monoclinic Cd$_{3}$O$_{8}$V$_{2}$ in C2/m
functional: r²SCAN
formation energy per atom: -1.99 eV per atom

rhombohedral Cd$_{2}$F$_{15}$Ni$_{3}$ in R3
functional: r²SCAN+U
volume: 12.2 Å³/atom

TiPdGe in P21/m
functional: r²SCAN
volume: 15.5 Å³/atom
lab value: TiPdGe (P-62m): volume = 15.52 Å³/atom (293 K, diffraction)

hexagonal Al$_{2}$Pt$_{3}$Sc$_{3}$Si in P$\bar{6}$2m
functional: r²SCAN
total magnetic moment per atom: 0.00 μB/atom

EuRu₂P₂ in I4/mmm
functional: PBE
total magnetic moment per atom: 1.37 μB/atom

cubic Co$_{2}$MoV in Fm$\bar{3}$m
functional: PBE
density: 8.50 g/cc
energy above the lowest-energy combination of other phases: 229 meV per atom
cohesive energy: 5.35 eV per atom
electronic density of states at the Fermi level N(E$_{F}$): 1.01 per eV per atom

tetragonal BaGeLi$_{2}$S$_{4}$ in I$\bar{4}$2m
functional: HSEsol
calculated smallest direct band-gap energy E$_{g}$,dir: 3.11 eV
density: 3.35 g/cc
energy above the lowest-energy combination of other phases: -27 meV per atom
lab value: band gap = 3.66 eV (powder), density = 3.303 g/cm³ (tetragonal, X-ray density)

hexagonal Li$_{3}$Sb$_{3}$U$_{2}$ in P6$_{3}$/mcm
functional: PBE
maximum local magnetic moment: 2.40 μB
spontaneous magnetization: 0.32 T
spin polarization ratio at the Fermi energy (absolute value): 80 %
min(E$_{non}$-FM) − E$_{FM}$: 34 meV per magnetic atom

triclinic Fe$_{2}$Li$_{2}$MoO$_{5}$ in P$\bar{1}$
functional: r²SCAN+U
total magnetic moment per atom: 0.90 μB/atom

triclinic CaCl$_{6}$CrK$_{2}$ in P$\bar{1}$
functional: r²SCAN+rVV10
total magnetic moment per atom: 0.00 μB/atom

trigonal Ag$_{2}$O in P3$_{1}$21
functional: PBE
volume: 14.8 Å³/atom
lab value: Ag2O (Pn-3m): volume = 17.98 Å³/atom (diffraction)

monoclinic LiOH·H$_{2}$O in C2/m
functional: r²SCAN
density: 1.55 g/cc
energy above the lowest-energy combination of other phases: -18 meV per atom
cohesive energy: 3.74 eV per atom
lab value: density = 1.51 g/cm³ (293 K)

hexagonal O$_{3}$Sm$_{2}$ in P$\bar{3}$m1
functional: r²SCAN
remark: 4f moments left out
total magnetic moment per atom: 0.00 μB/atom

monoclinic Fe$_{3}$O$_{8}$Sr$_{3}$ in Cm
functional: r²SCAN+U+rVV10
density: 5.30 g/cc
energy above the lowest-energy combination of other phases: 25 meV per atom

Si3O5(OH)2 in C2
functional: r²SCAN
density: 2.29 g/cc
energy above the lowest-energy combination of other phases: 22 meV per atom
cohesive energy: 5.72 eV per atom
lab value: Si3O5(OH)2 (silhydrite): density = 2.14 g/cm³

monoclinic Fe$_{3}$O$_{6}$V in C2/m
functional: r²SCAN+U
calculated E$_{gap}$: 0.27 eV

KOCN in Ima2
functional: r²SCAN
volume: 15.9 Å³/atom

hexagonal CuS$_{2}$V in P6$_{3}$mc, spin-unpolarized
functional: r²SCAN
density: 4.99 g/cc
cohesive energy: 4.43 eV per atom

cubic MoO$_{3}$ in Pm$\bar{3}$m, spin-unpolarized
functional: r²SCAN+rVV10
B$_{0}$: 235 GPa

Bi2BrCl5 in P1
functional: PBE
formation energy per atom: -0.96 eV per atom

LaCuOSe in P4/nmm
functional: PBE
volume: 18.4 Å³/atom
lab value: volume = 18.19 Å³/atom (diffraction)

rhombohedral OV in R3m
functional: r²SCAN+U
formation energy per atom: -2.08 eV per atom
lab value: OV (NaCl type, Fm-3m): formation enthalpy = -420 kJ/mol

Sr2SeI2 in P-3m1
functional: r²SCAN+rVV10
formation energy per atom: -2.10 eV per atom

orthorhombic AlH$_{2}$Rb in Pnma
functional: DD-RSH-CAM with spin-orbit coupling
calculated E$_{gap}$: 2.13 eV

orthorhombic F$_{2}$OPbZn in Cmcm
functional: HSE06
calculated smallest direct band-gap energy E$_{g}$,dir: 4.03 eV

rhombohedral CsF$_{3}$Mn in R$\bar{3}$m
functional: r²SCAN
total magnetic moment per atom: 0.00 μB/atom

ErNi₂B₂ in C2/c
functional: PBE
density: 8.31 g/cc
energy above the lowest-energy combination of other phases: 152 meV per atom
electronic density of states at the Fermi level N(E$_{F}$): 0.42 per eV per atom

monoclinic O$_{3}$Ti$_{2}$ in C2/c
functional: r²SCAN+U+rVV10
maximum local magnetic moment: 0.61 μB
spontaneous magnetization: 0.00 T
min(E$_{non}$-FM) − E$_{FM}$: -108 meV per magnetic atom

orthorhombic Mn$_{2}$NiO$_{6}$Ra in Cmcm
functional: r²SCAN
remark: the magnetic order is undecided
total magnetic moment per atom: 0.40 μB/atom

cubic Cl$_{6}$FeK$_{2}$Li in Fm$\bar{3}$m
functional: r²SCAN+U
formation energy per atom: -1.75 eV per atom

rhombohedral Cl$_{6}$CrMo in R3
functional: PBE
volume: 28.0 Å³/atom

Mn2SiN3 in Cc
functional: r²SCAN
maximum local magnetic moment: 3.38 μB
spontaneous magnetization: 0.03 T
spin polarization ratio at the Fermi energy (absolute value): 1 %
min(E$_{non}$-FM) − E$_{FM}$: -302.5 meV per magnetic atom